Simulation summary

strontium selenide (space group Pm-3m, cubic), using the BaSe cell parameters
functional: DD-RSH-CAM
theoretical band gap: 2.5 eV
observed: unstrained SrSe (phase not stated): band gap = 3.81 eV (2 K, indirect, X-Γ)

Hf4CuAl (space group P4/mmm, tetragonal)
functional: PET-OMat-S (machine-learned potential)
remark: without LO-TO splitting
highest-frequency Γ mode without LO–TO splitting: 267 1/cm

Mg4La4BiSb3O2 (space group Amm2)
functional: optPBE-vdW
theoretical band gap: 0.0 eV

CuAuAl2S4 (space group I-4, tetragonal), pressure: 2 GPa
functional: HSE06
lattice parameter a: 5.421 Å
lattice constant c: 10.47 Å
density ρ: 4.781 g/cc
avg. NN distance r_NN: 2.284 Å
mean distance d_avg of the 4 nearest atoms from the S site: 2.324 Å

C4H12Br4FeAs (space group F-43m), at 1 GPa
functional: r2SCAN+rVV10
total magnetic moment per atom: 0.2 μB per atom

Fe4NiAl2 (space group R-3m, rhombohedral), pressure: 2 GPa
functional: MS-B86bl
average DOS within approximately ±0.2 eV of the Fermi level: 0.444 states/eV per atom
spin polarization near the Fermi level: 2.11 %
maximum local spin moment: 2.248 μ_B

Pd2Se3 (space group R-3m, rhombohedral)
functional: LDA
average DOS within approximately ±0.2 eV of the Fermi level: 0.537 states/eV per atom

WVTe4 (space group Cm, monoclinic)
functional: r2SCAN+rVV10
volume: 25 Å^3/atom

Pb4Cd2Se3Te3 (space group Cm, monoclinic), pressure: 1.5 GPa
functional: PBEsol
volume: 28 Å^3/atom

Mg3Y3RhAgZn (space group P-6, hexagonal)
functional: r2SCAN
density ρ: 5.088 g/cc
avg. NN distance r_NN: 2.829 Å
lattice parameter a: 7.766 Å
lattice constant c: 3.848 Å
mean distance d_avg of the 6 nearest atoms from the Zn site: 2.727 Å

KHgNO3Cl2 (space group P6_3/mmc, hexagonal)
functional: r2SCAN
density ρ: 3.885 g/cc
avg. NN distance r_NN: 1.921 Å
lattice parameter a: 5.627 Å
lattice constant c: 11.62 Å
mean distance d_avg of the 12 nearest atoms from the K site: 3.408 Å

HfO3 (space group Cmcm, orthorhombic), -0.5% equibiaxial strain in (010)
functional: rev-vdW-DF2
50th-percentile optical transition energy: 9.160 eV
strain energy: 0.727 meV/atom
mean biaxial stress (tension positive): -1.672 GPa

CdCr2GeO6 (space group R3, rhombohedral)
functional: r2SCAN
total magnetic moment per atom: 0.6 μB per atom

PbGe9 (space group I-4m2)
functional: r2SCAN
volume: 24 Å^3/atom

CuSiS2Se (space group C2/m)
functional: r2SCAN+rVV10
shortest Se nearest-neighbour distance: 2.277 Å
first-shell Se bond distance (max.): 2.424 Å

Ti3Co4Rh (space group R-3m, rhombohedral)
functional: PBEsol
C33: 331.5 GPa
C44: 55.50 GPa
Voigt-Reuss-Hill Poisson ratio ν_VRH: 0.372
polycrystalline P-wave velocity: 5.995 km s⁻¹
transverse sound velocity v_t of the polycrystalline aggregate: 2.705 km s⁻¹
elastic Debye temperature θ_D: 393.7 K

Sc3Zn4Si4 (space group Immm, orthorhombic), -3.6% axial strain in the [010] direction
functional: PET-OMAD-S (machine-learned potential)
strain energy: 6.441 meV/atom
applied uniaxial stress (σ > 0 for tension): -3.590 GPa

titanite-type CaGe2O5 (space group C2/c, monoclinic), pressure: 12 GPa
functional: HSE06+BSE
reflectance R at λ = 589 nm: 10.29 %
589 nm refractive index: 1.944

NaBaP (space group F-43m, cubic)
functional: SCAN
theoretical direct gap E_g,dir: 1.934 eV

C4H16Cl4FeN2 (space group P21/c), at 1 GPa
functional: r2SCAN+D3(BJ)
theoretical band gap: 0.9 eV

tetragonal barium tungstate, [001]–[110] shear strain: +2.25%
functional: PBEsol
remark: doubtful
average electron effective mass: 1.61 mₑ

α-cristobalite-like carbon dioxide
functional: PBEsol
remark: without LO-TO splitting
highest-frequency Γ mode without LO–TO splitting: 1242 1/cm
observed: CO2 (alpha-CO2 (cubic), Pa-3): highest zone-centre phonon = 2344 cm⁻¹ (film, 65 K, infrared transmission spectroscopy)

lanthanum antimonide (space group P4/mmm, tetragonal)
functional: PBEsol
average DOS within approximately ±0.2 eV of the Fermi level: 0.890 states/eV per atom
mean magnitude of the group velocity on the Fermi surface: 3.320 10⁵ m/s

Cr2PtB2 (space group Immm)
functional: PBEsol
remark: not the ground state; doubtful
average DOS within approximately ±0.2 eV of the Fermi level: 0.740 states/eV per atom